CdTl2SiSe4 (I-42m): calculated and measured properties

Lattice constant c
- calculated, HSE06: 6.731 Å
- experiment: 6.646 Å (polycrystal, powder X-ray diffraction)

Lattice constant a
- calculated, HSE06: 8.144 Å
- experiment: 8.02 Å (polycrystal, powder X-ray diffraction)